Computed values

compound & space group & functional & remark & result & experiment \\
\hline
KNa$_2$AcBr$_6$ (potassium sodium actinium bromide) & R3 & HSE06 & - & calculated smallest valence-to-conduction band separation at the same k-point 5.71 eV; calculated E$_g$ (with SOC) 5.54 eV; calculated lowest direct energy gap with spin–orbit effects 5.54 eV & - \\
KPN2 & I-42d, #122 & HSE06 & - & calculated smallest valence-to-conduction band separation at the same k-point 5.27 eV; calculated E$_g$ (with SOC) 5.26 eV & - \\
RbK2TcO4 & I-42m, #121 & HSE06 & - & calculated smallest valence-to-conduction band separation at the same k-point 2.42 eV; calculated E$_g$ (with SOC) 2.08 eV & - \\
ZnPdF$_4$ (zinc palladium fluoride) & I$\bar{4}$ & r2SCAN & - & calculated smallest valence-to-conduction band separation at the same k-point 1.16 eV & - \\
SrCa$_2$Sc$_6$O$_{12}$ (strontium calcium scandium oxide) & P$\bar{3}$ & HSE06 & - & calculated smallest valence-to-conduction band separation at the same k-point 4.55 eV; calculated E$_g$ (with SOC) 4.54 eV & - \\
lautite (CuAsS) & Pnma & HSE06 & - & calculated smallest valence-to-conduction band separation at the same k-point 0.95 eV; calculated E$_g$ (with SOC) 0.57 eV; calculated lowest direct energy gap with spin–orbit effects 0.93 eV & - \\
Cr2V4S9 & C2/c & HSE06 & - & calculated smallest valence-to-conduction band separation at the same k-point 0.43 eV & - \\
NH$_4$CdBr$_3$ & Pnma & HSE06 & - & calculated smallest valence-to-conduction band separation at the same k-point 4.19 eV; calculated E$_g$ (with SOC) 4.00 eV & - \\
ZnIn3AsSe4 & P1 & GW (G0W0 from r2SCAN) & - & calculated smallest valence-to-conduction band separation at the same k-point 1.89 eV; renormalisation factor Z at the valence-band maximum 0.76; quasi-particle pole strength at the conduction band bottom 0.79; calculated E$_g$ (with SOC) 1.80 eV; calculated lowest direct energy gap with spin–orbit effects 1.80 eV & - \\
Tb$_4$N$_2$Te$_3$ & Pnna & r2SCAN+rVV10 & 4f levels left out & calculated smallest valence-to-conduction band separation at the same k-point 1.89 eV; calculated E$_g$ (with SOC) 1.64 eV; calculated lowest direct energy gap with spin–orbit effects 1.80 eV & - \\
NiMn$_2$Fe$_3$(PO$_4$)$_6$ & P1 & HSE06 & - & calculated smallest valence-to-conduction band separation at the same k-point 1.42 eV & - \\
Rb$_3$Na$_2$TlBi$_2$ intermetallic & P3m1 & HSE06 & - & calculated smallest valence-to-conduction band separation at the same k-point 1.06 eV; calculated E$_g$ (with SOC) 0.39 eV; calculated lowest direct energy gap with spin–orbit effects 0.47 eV & - \\
CsHgBr$_3$ (cesium mercury bromide) & C2/c & HSE06 & - & calculated smallest valence-to-conduction band separation at the same k-point 2.21 eV; calculated E$_g$ (with SOC) 2.00 eV; calculated lowest direct energy gap with spin–orbit effects 2.17 eV & CsHgBr3 (trigonal noncentrosymmetric, P32): band gap = 3.0 eV (powder, UV-vis diffuse reflectance) \\
NaSrP (sodium strontium phosphide) & P$\bar{6}$2m & HSE06 & - & calculated smallest valence-to-conduction band separation at the same k-point 2.04 eV; calculated E$_g$ (with SOC) 2.04 eV & - \\
RhGeTe & Pbca & HSE06 & - & calculated smallest valence-to-conduction band separation at the same k-point 0.81 eV; calculated E$_g$ (with SOC) 0.65 eV; calculated lowest direct energy gap with spin–orbit effects 0.69 eV & - \\
manganese carbonate & P2/c & GW (G0W0 from r2SCAN) & - & calculated smallest valence-to-conduction band separation at the same k-point 6.41 eV; calculated E$_g$ (with SOC) 6.28 eV; renormalisation factor Z at the valence-band maximum 0.75; quasi-particle pole strength at the conduction band bottom 0.78 & - \\